Compound	Symmetry	Case	Theory	Result	expt.
L12 Ni3Sn	Pm-3m	-	GGA-PBEsol	DOS near EF (about ±0.2 eV) 0.696 states/eV per atom; average Fermi velocity 1.501 10⁵ m/s; G_Hill 88.59 GPa; Hill-averaged Young's modulus 229.9 GPa; c11 275.2 GPa; c12 146.5 GPa	-
Sc3InAlN5	#160	-	LAK	direction-averaged hole mass mh (harmonic mean) 0.653 m₀	-
As4SeS2	#166	-	rev-vdW-DF2	formation energy per atom -0.1 eV atom⁻¹	-
HfS2I2	#2	-	rev-vdW-DF2	electron effective mass m* 1.53 m₀	-
TiSn3SSe7	#156	at 4 GPa	HSE06+D3(BJ)	calculated VBM–CBM gap 0.3 eV	-
Hf4Mo	#12	-	PET-OMAD-S (machine-learned potential)	G_Hill 28.73 GPa; Hill-averaged Young's modulus 78.60 GPa; E − E(R-3m) 6.84 meV atom⁻¹; Hill-averaged Poisson ratio 0.368; polycrystalline longitudinal sound velocity 3.204 km/s; aggregate shear-wave velocity VS 1.465 km/s	-
NiCu5	#65	at 5 GPa	MEAM (force field)	atomic volume 11 Å^3/atom	-
BaPtN	#131	-	BEEF-vdW	atomic volume 22 Å^3/atom	-
Ca2CdO2I2	#12	-	SevenNet-0 (machine-learned potential)	formation energy per atom -1.9 eV atom⁻¹	-
AlB2-type yttrium disilicide	-	+2% uniaxial strain along [0001]	GGA-PBEsol	atomic volume 19 Å^3/atom	unstrained YSi2 (P6/mmm): volume = 17.53 Å³/atom (diffraction)
MnCo3Pt2Ni2	P-4m2	at 8 GPa	r²SCAN	atomic volume 12 Å^3/atom	-
NaInS2	I-42d	-	GGA-PBEsol	calculated VBM–CBM gap 2.0 eV	NaInS2 (R-3m): band gap = 2.3 eV